WSCl4 (P-1): calculated and measured properties

### Volume
| source | value | notes |
|---|---|---|
| expt. | 26.27 Å³/atom | diffraction |
| LDA | 22.64 Å³/atom | calculated |
| rev-vdW-DF2 | 25.23 Å³/atom | calculated |
| r²SCAN+D3(BJ)-ATM | 26.3 Å³/atom | calculated |
| HSE06+D3(BJ) | 25.11 Å³/atom | calculated |
| PET-OMAD-S+D3(BJ) (machine-learned potential) | 23.08 Å³/atom | calculated |
| PET-OMat-S+D3(BJ) (machine-learned potential) | 25.39 Å³/atom | calculated |
| r²SCAN+rVV10 | 25.49 Å³/atom | calculated |
| r²SCAN+D4 | 26.39 Å³/atom | calculated |
| PET-MAD-S 1.6+D3(BJ) (machine-learned potential) | 25.63 Å³/atom | calculated |
| rVV10 | 25.62 Å³/atom | calculated |
| r²SCAN+U+rVV10 | 25.63 Å³/atom | calculated |
| r²SCAN+D3(BJ) | 25.94 Å³/atom | calculated |

### Density
| source | value | notes |
|---|---|---|
| expt. | 3.76 g/cm³ | single crystal, X-ray density, X-ray diffraction |
| r²SCAN+D4 | 3.75 g/cm³ | calculated |
| r²SCAN+rVV10 | 3.87 g/cm³ | calculated |
| r²SCAN+U+rVV10 | 3.86 g/cm³ | calculated |
| r²SCAN+D3(BJ) | 3.816 g/cm³ | calculated |